First-principles data

Q: What does PBEsol give for MoTiB<sub>4</sub> (P6/mmm, no. 191)?
A: The ρ<sub>el</sub>-ph (T = 300 K, lowest-resistivity direction) is 13.46 μΩ·cm, the electrical resistivity anisotropy ratio (max/min) is 1.43, the phonon-limited electrical resistivity at 77 K from the Ziman formula is 1.46 μΩ·cm, the phonon-limited temperature coefficient of resistivity α (300 K) is 0.44 % per K, the τ<sub>Drude</sub>(300 K) is 8.1 fs and the Drude plasma frequency ω<sub>p</sub> from PBEsol is 6.37 eV.

Task: estimate the PBEsol result for Ti4AlC2P (P-6m2).
Answer: ρ<sub>el</sub>-ph (T = 300 K, lowest-resistivity direction) 18.91 μΩ·cm, electrical resistivity anisotropy ratio (max/min) 2.18, phonon-limited electrical resistivity at 77 K from the Ziman formula 1.42 μΩ·cm, phonon-limited temperature coefficient of resistivity α (300 K) 0.45 % per K, τ<sub>Drude</sub>(300 K) 14.3 fs and Drude plasma frequency ω<sub>p</sub> from PBEsol 3.85 eV

Q: What does PBEsol give for Be<sub>3</sub>Ni<sub>2</sub>Y (P6/mmm, no. 191)?
A: The ρ<sub>el</sub>-ph (T = 300 K, lowest-resistivity direction) is 10.73 μΩ·cm, the electrical resistivity anisotropy ratio (max/min) is 1.90, the phonon-limited electrical resistivity at 77 K from the Ziman formula is 1.79 μΩ·cm, the phonon-limited temperature coefficient of resistivity α (300 K) is 0.406 % per K, the τ<sub>Drude</sub>(300 K) is 10.7 fs and the Drude plasma frequency ω<sub>p</sub> from PBEsol is 5.39 eV.

Task: estimate the r2SCAN result for PdLi<sub>2</sub>P (R3m, no. 160).
Answer: ρ<sub>el</sub>-ph (T = 300 K, lowest-resistivity direction) 14.87 μΩ·cm, electrical resistivity anisotropy ratio (max/min) 23.98, phonon-limited resistivity at 77 K from the Ziman formula (r2SCAN) 3.67 μΩ·cm, r2SCAN phonon-limited TCR at 300 K 0.367 % per K, τ<sub>Drude</sub> (300 K, r2SCAN) 7.1 fs and ħω_p (r²SCAN) 5.63 eV

Task: estimate the PBEsol result for AuBaLiSb2 (P4/nmm, no. 129).
Answer: ρ<sub>el</sub>-ph (T = 300 K, lowest-resistivity direction) 28.89 μΩ·cm, electrical resistivity anisotropy ratio (max/min) 5.57, phonon-limited electrical resistivity at 77 K from the Ziman formula 8.37 μΩ·cm, phonon-limited temperature coefficient of resistivity α (300 K) 0.35 % per K, τ<sub>Drude</sub>(300 K) 9.5 fs and Drude plasma frequency ω<sub>p</sub> from PBEsol 3.61 eV

Q: What does PBEsol give for Lu<sub>2</sub>PI<sub>2</sub> (P-3m1, no. 164)?
A: The ρ<sub>el</sub>-ph (T = 300 K, lowest-resistivity direction) is 18.23 μΩ·cm, the electrical resistivity anisotropy ratio (max/min) is 29.72, the phonon-limited electrical resistivity at 77 K from the Ziman formula is 4.91 μΩ·cm, the phonon-limited temperature coefficient of resistivity α (300 K) is 0.36 % per K, the τ<sub>Drude</sub>(300 K) is 16.7 fs and the Drude plasma frequency ω<sub>p</sub> from PBEsol is 3.30 eV.

Task: estimate the PBEsol result for LuSbTe (P4/nmm, no. 129).
Answer: ρ<sub>el</sub>-ph (T = 300 K, lowest-resistivity direction) 14.37 μΩ·cm, electrical resistivity anisotropy ratio (max/min) 10.11, phonon-limited electrical resistivity at 77 K from the Ziman formula 3.89 μΩ·cm, phonon-limited temperature coefficient of resistivity α (300 K) 0.349 % per K, τ<sub>Drude</sub>(300 K) 13.4 fs and Drude plasma frequency ω<sub>p</sub> from PBEsol 4.22 eV

Task: estimate the PBEsol result for LaAu2Al2 (P4/nmm).
Answer: ρ<sub>el</sub>-ph (T = 300 K, lowest-resistivity direction) 24.61 μΩ·cm, electrical resistivity anisotropy ratio (max/min) 1.85, phonon-limited electrical resistivity at 77 K from the Ziman formula 5.63 μΩ·cm, phonon-limited temperature coefficient of resistivity α (300 K) 0.35 % per K, τ<sub>Drude</sub>(300 K) 7.3 fs and Drude plasma frequency ω<sub>p</sub> from PBEsol 4.81 eV

Q: What does PBEsol give for L10 NiPd (P4/mmm)?
A: The ρ<sub>el</sub>-ph (T = 300 K, lowest-resistivity direction) is 2.82 μΩ·cm, the mean current spin polarization ⟨P⟩ (e-ph scattering only) is 71 %, the abs(mean current spin polarization), e–ph scattering only is 71 % and the max. current spin polarization P<sub>max</sub> over all directions (e–ph scattering only) is 71 %.

Task: estimate the PBEsol result for HfSiAs (P4/nmm, no. 129).
Answer: ρ<sub>el</sub>-ph (T = 300 K, lowest-resistivity direction) 12.29 μΩ·cm, electrical resistivity anisotropy ratio (max/min) 4.62, phonon-limited electrical resistivity at 77 K from the Ziman formula 2.21 μΩ·cm, phonon-limited temperature coefficient of resistivity α (300 K) 0.38 % per K, τ<sub>Drude</sub>(300 K) 11.2 fs and Drude plasma frequency ω<sub>p</sub> from PBEsol 5.13 eV

Task: estimate the PBEsol result for Heusler InAg<sub>2</sub>Y.
Answer: ρ<sub>el</sub>-ph (T = 300 K, lowest-resistivity direction) 20.38 μΩ·cm, electrical resistivity anisotropy ratio (max/min) 1.00, phonon-limited electrical resistivity at 77 K from the Ziman formula 4.39 μΩ·cm, phonon-limited temperature coefficient of resistivity α (300 K) 0.34 % per K, τ<sub>Drude</sub>(300 K) 10.0 fs and Drude plasma frequency ω<sub>p</sub> from PBEsol 4.91 eV

Task: estimate the r2SCAN result for Li2NiSn2 (I41/amd).
Answer: ρ<sub>el</sub>-ph (T = 300 K, lowest-resistivity direction) 11.25 μΩ·cm, electrical resistivity anisotropy ratio (max/min) 1.55, phonon-limited resistivity at 77 K from the Ziman formula (r2SCAN) 2.12 μΩ·cm, r2SCAN phonon-limited TCR at 300 K 0.366 % per K, τ<sub>Drude</sub> (300 K, r2SCAN) 12.8 fs and ħω_p (r²SCAN) 5.48 eV

Q: What does PBEsol give for Be<sub>3</sub>Pd<sub>4</sub> (I4/mmm, no. 139)?
A: The ρ<sub>el</sub>-ph (T = 300 K, lowest-resistivity direction) is 4.65 μΩ·cm, the electrical resistivity anisotropy ratio (max/min) is 1.38, the phonon-limited electrical resistivity at 77 K from the Ziman formula is 0.61 μΩ·cm, the phonon-limited temperature coefficient of resistivity α (300 K) is 0.40 % per K, the τ<sub>Drude</sub>(300 K) is 26.3 fs and the Drude plasma frequency ω<sub>p</sub> from PBEsol is 6.03 eV.

Q: What does PBEsol give for Rh<sub>2</sub>LaSi<sub>2</sub> (I4/mmm, no. 139)?
A: The ρ<sub>el</sub>-ph (T = 300 K, lowest-resistivity direction) is 18.10 μΩ·cm, the electrical resistivity anisotropy ratio (max/min) is 2.03, the phonon-limited electrical resistivity at 77 K from the Ziman formula is 3.57 μΩ·cm, the phonon-limited temperature coefficient of resistivity α (300 K) is 0.38 % per K, the τ<sub>Drude</sub>(300 K) is 11.1 fs and the Drude plasma frequency ω<sub>p</sub> from PBEsol is 4.02 eV.

Q: What does r2SCAN give for SnNb<sub>2</sub>B (P6<sub>3</sub>/mmc, no. 194)?
A: The ρ<sub>el</sub>-ph (T = 300 K, lowest-resistivity direction) is 19.27 μΩ·cm, the electrical resistivity anisotropy ratio (max/min) is 1.49, the phonon-limited resistivity at 77 K from the Ziman formula (r2SCAN) is 2.86 μΩ·cm, the r2SCAN phonon-limited TCR at 300 K is 0.392 % per K, the τ<sub>Drude</sub> (300 K, r2SCAN) is 10.2 fs and the ħω_p (r²SCAN) is 4.70 eV.

Task: estimate the PBEsol result for NaCl-type yttrium phosphide.
Answer: ρ<sub>el</sub>-ph (T = 300 K, lowest-resistivity direction) 19.48 μΩ·cm, electrical resistivity anisotropy ratio (max/min) 1.00, phonon-limited electrical resistivity at 77 K from the Ziman formula 1.49 μΩ·cm, phonon-limited temperature coefficient of resistivity α (300 K) 0.41 % per K, τ<sub>Drude</sub>(300 K) 39.0 fs and Drude plasma frequency ω<sub>p</sub> from PBEsol 2.54 eV

Q: What does PBEsol give for B1 thorium monocarbide?
A: The ρ<sub>el</sub>-ph (T = 300 K, lowest-resistivity direction) is 34.19 μΩ·cm, the electrical resistivity anisotropy ratio (max/min) is 1.00, the phonon-limited electrical resistivity at 77 K from the Ziman formula is 2.75 μΩ·cm, the phonon-limited temperature coefficient of resistivity α (300 K) is 0.41 % per K, the τ<sub>Drude</sub>(300 K) is 8.2 fs and the Drude plasma frequency ω<sub>p</sub> from PBEsol is 4.17 eV.

Q: What does r2SCAN give for ReO<sub>3</sub> (rhenium trioxide) (Cmcm, no. 63)?
A: The ρ<sub>el</sub>-ph (T = 300 K, lowest-resistivity direction) is 8.48 μΩ·cm, the electrical resistivity anisotropy ratio (max/min) is 104.69, the phonon-limited resistivity at 77 K from the Ziman formula (r2SCAN) is 2.49 μΩ·cm, the r2SCAN phonon-limited TCR at 300 K is 0.445 % per K, the τ<sub>Drude</sub> (300 K, r2SCAN) is 16.0 fs and the ħω_p (r²SCAN) is 3.60 eV.
In experiments on ReO3 (Pm-3m), the plasma energy is 5.5 eV.

Q: What does PBEsol give for HfSi (hafnium monosilicide) (Cmcm, no. 63)?
A: The ρ<sub>el</sub>-ph (T = 300 K, lowest-resistivity direction) is 9.99 μΩ·cm, the electrical resistivity anisotropy ratio (max/min) is 1.25, the phonon-limited electrical resistivity at 77 K from the Ziman formula is 1.49 μΩ·cm, the phonon-limited temperature coefficient of resistivity α (300 K) is 0.39 % per K, the τ<sub>Drude</sub>(300 K) is 29.0 fs and the Drude plasma frequency ω<sub>p</sub> from PBEsol is 3.84 eV.

Q: What does PBEsol give for Al<sub>2</sub>Rh<sub>3</sub>Mg (P-3m1, no. 164)?
A: The ρ<sub>el</sub>-ph (T = 300 K, lowest-resistivity direction) is 2.75 μΩ·cm, the electrical resistivity anisotropy ratio (max/min) is 1.39 and the electrical resistivity of a square nanowire 8 nm wide at 300 K is 18.7 μΩ·cm.

Q: What does PBEsol give for Rh<sub>2</sub>CsAs<sub>2</sub> (I4/mmm, no. 139)?
A: The ρ<sub>el</sub>-ph (T = 300 K, lowest-resistivity direction) is 16.33 μΩ·cm, the electrical resistivity anisotropy ratio (max/min) is 5.01, the phonon-limited electrical resistivity at 77 K from the Ziman formula is 3.72 μΩ·cm, the phonon-limited temperature coefficient of resistivity α (300 K) is 0.36 % per K, the τ<sub>Drude</sub>(300 K) is 19.9 fs and the Drude plasma frequency ω<sub>p</sub> from PBEsol is 3.32 eV.

Task: estimate the PBEsol result for C15 Zn<sub>2</sub>Mg (Fd-3m, no. 227).
Answer: ρ<sub>el</sub>-ph (T = 300 K, lowest-resistivity direction) 6.61 μΩ·cm, electrical resistivity anisotropy ratio (max/min) 1.00, phonon-limited electrical resistivity at 77 K from the Ziman formula 1.09 μΩ·cm, phonon-limited temperature coefficient of resistivity α (300 K) 0.36 % per K, τ<sub>Drude</sub>(300 K) 18.4 fs and Drude plasma frequency ω<sub>p</sub> from PBEsol 6.34 eV

Task: estimate the PBEsol result for Al<sub>5</sub>CoLu (P4/mmm, no. 123).
Answer: ρ<sub>el</sub>-ph (T = 300 K, lowest-resistivity direction) 7.76 μΩ·cm, electrical resistivity anisotropy ratio (max/min) 2.55, phonon-limited electrical resistivity at 77 K from the Ziman formula 1.05 μΩ·cm, phonon-limited temperature coefficient of resistivity α (300 K) 0.39 % per K, τ<sub>Drude</sub>(300 K) 23.2 fs and Drude plasma frequency ω<sub>p</sub> from PBEsol 4.66 eV

Q: What does PBEsol give for Rh2ZnIn (Fm-3m)?
A: The ρ<sub>el</sub>-ph (T = 300 K, lowest-resistivity direction) is 3.58 μΩ·cm, the electrical resistivity anisotropy ratio (max/min) is 1.00, the phonon-limited electrical resistivity at 77 K from the Ziman formula is 0.61 μΩ·cm, the phonon-limited temperature coefficient of resistivity α (300 K) is 0.355 % per K, the τ<sub>Drude</sub>(300 K) is 44.5 fs and the Drude plasma frequency ω<sub>p</sub> from PBEsol is 5.54 eV.